First-principles data

* orthorhombic ordered Ca$_{0.5}$Sr$_{0.5}$ZrO$_3$ in Cmmm: MS2 CBM effective mass 0.54 m₀
* trigonal MgCdZnO$_3$ in P3m1, +0.5% (0001) biaxial strain: GGA-PBEsol (remark: doubtful: the gap is so narrow that the bands may be crossed or inverted) calculated energy gap 0.10 eV
* orthorhombic ordered PtGe$_{0.5}$Si$_{0.5}$ in Pmma, +1.5% (001) biaxial strain: GGA-PBE density of states N(E) averaged over approximately E$_F$ ± 0.2 eV 0.191 states/eV per atom, E(ε) − E(0) 4.636 meV atom⁻¹, half-trace of the in-plane stress tensor (compression negative) 3.359 GPa
* tetragonal Co$_2$Mn in I4/mcm: vdW-DF-C09 net magnetic moment μ 0.79 μB/atom
* monoclinic Ba$_3$CdF$_8$ in Pm, uniaxial strain ε = +2.4% along [100]: GGA-PBEsol calculated direct band gap 4.696 eV
* cubic Gd$_2$O$_3$: PBE+U largest local spin magnetic moment μ$_{spin}$ 6.837 μB
* tetragonal YNi$_2$B$_2$C in I4/mmm, uniaxial strain ε = -1% along [001]: r2SCAN meta-GGA density of states N(E) averaged over approximately E$_F$ ± 0.2 eV 0.445 states/eV per atom
* tetragonal BaTiO$_3$, +1% (001) biaxial strain: PET-OMat-S (machine-learned potential) atomic volume 13.6 Å3/atom; vs measured: unstrained BaTiO3 (P4mm): volume 12.81 Å³/atom (298 K, diffraction)
* monoclinic HfZr$_4$TiN$_6$ in Pm: GGA-PBEsol E$_f$ -1.95 eV per atom
* Ca2Ta2O7 in Fd-3m, +1.5% biaxial strain in the (111) plane: CHGNet 0.3.0 (machine-learned potential) atomic volume 13.6 Å3/atom; vs measured: unstrained Ca2Ta2O7 (Fd-3m): volume 12.67 Å³/atom (diffraction)
* trigonal ordered InTe$_{0.125}$S$_{0.375}$Se$_{0.5}$ in P3m1, +2% axial strain along [1$\bar{1}$00] at fixed cross-section: SevenNet-0+D3(BJ) (machine-learned potential) E(ε) − E(0) 1.605 meV atom⁻¹, uniaxial stress (tension positive) 0.969 GPa
* cubic GeHf$_5$N$_8$ in F$\bar{4}$3m: GGA-PBEsol (remark: doubtful) directionally averaged hole effective mass (harmonic mean) 0.644 m₀
* high quartz (SiO$_2$): DFT-LDA (remark: doubtful: it includes the strain energy of another functional's geometry) relative energy vs. the P1 polymorph -37.17 meV atom⁻¹
* monoclinic TiPtTe$_4$ in P2/m: PBE+D3(BJ) atomic volume 25.5 Å3/atom
* B2 TiCo: WC (remark: doubtful: the cell isn't fully relaxed) net magnetic moment μ 0.00 μB/atom
* tetragonal LiLaIn$_6$ in P4/mmm: MACE-MPA-0 (machine-learned potential) lowest zone-centre optic mode frequency (negative when imaginary) 48.71 cm-1
* hexagonal MgS in P6$_3$mc, -1.5% (11$\bar{2}$0) biaxial strain: HSE06 hybrid DFT calculated direct band gap 4.553 eV
* cubic FeCoPd$_2$ in Fm$\bar{3}$m: PET-OMat-S (machine-learned potential) (remark: doubtful: the cell is unstable against strain in DFT) elastic modulus C$_{11}$ 108.3 GPa, elastic modulus C$_{12}$ 200.1 GPa, elastic modulus C$_{44}$ 90.38 GPa
* monoclinic ordered Ga$_{0.5}$In$_{0.5}$N in Cm: GGA-PBEsol (remark: doubtful: the gap is so narrow that the bands may be inverted) CBM effective mass 0.04 m₀
* tetragonal MgCu$_2$Se$_2$ in P$\bar{4}$m2: GGA-PBEsol incompressibility 69 GPa
* TaRu2Al in P4/mmm, +1.8% shear strain between [100] and [001]: GGA-PBE (remark: without LO-TO splitting) highest-frequency Γ mode without LO–TO splitting 353 cm-1
* orthorhombic ordered TlGaSe$_{0.5}$Te$_{1.5}$ in Fmm2, +2% (100) biaxial strain: GGA-PBEsol longest Se bond length in the first coordination shell 2.454 Å, (100) out-of-plane strain -0.908 %
* trigonal Ge$_2$SbAsTe$_5$ in P3m1, uniaxial strain ε = -0.8% along [1$\bar{1}$00]: DFT-LDA calculated energy gap 0.16 eV
* monoclinic Ge$_2$Sb$_2$SeTe$_4$ in Cm: MACE-MPA-0 (machine-learned potential) (remark: without LO-TO splitting) highest-frequency Γ mode without LO–TO splitting 178 cm-1